Calculated properties

CaCl2-type CaBr2
functional: vdW-DF-cx
theoretical band gap: 4.56 eV

V2Ba2Te2O11 [P21/m]
functional: r2SCANh
theoretical band gap: 4.39 eV

alpha-CaSiN2, structure relaxed at the r²SCAN level
functional: HSE06 with spin-orbit coupling
theoretical band gap: 4.75 eV
experiment: optical gap 4.5 eV (at an unstated temperature, by diffuse reflectance)

cubic GeTe [Fm-3m]
functional: DFT-PBEsol
theoretical band gap: 0.20 eV
experiment: GeTe (R3m): optical gap 0.5 eV

rock-salt BaSe [Fm-3m], cell and ions relaxed in r2SCAN+rVV10
functional: QSGW with the vertex
theoretical band gap: 3.73 eV
experiment: band gap 3.42 eV (NaCl type, single crystal, 2 K, indirect, X conduction band to Γ valence band)

tetragonal Pb2CsBr5, cell and ions relaxed in r2SCAN+rVV10
functional: DD-RSH-CAM with spin-orbit coupling
theoretical band gap: 4.13 eV
experiment: optical gap 3.4 eV (tetragonal layered, single crystal, UV-vis absorption)

β-FeSe [P4/nmm]
functional: PBE+U
theoretical band gap: 1.71 eV

zinc-blende ZnSe [F-43m], structure relaxed at the r²SCAN level
functional: G₀W₀@HSE06
theoretical band gap: 3.01 eV
experiment: band gap 2.67 eV (cubic, 300 K)

Eu2O6S [C2/c]
functional: B3LYP
theoretical band gap: 2.82 eV

β-MnS
functional: PBE0
theoretical band gap: 4.22 eV

zinc-blende CuBr, structure relaxed at the r²SCAN level
functional: r2SCAN0
theoretical band gap: 3.17 eV
experiment: band gap 3.08 eV

TaCl4 [C2/m]
functional: RPBE
theoretical band gap: 1.30 eV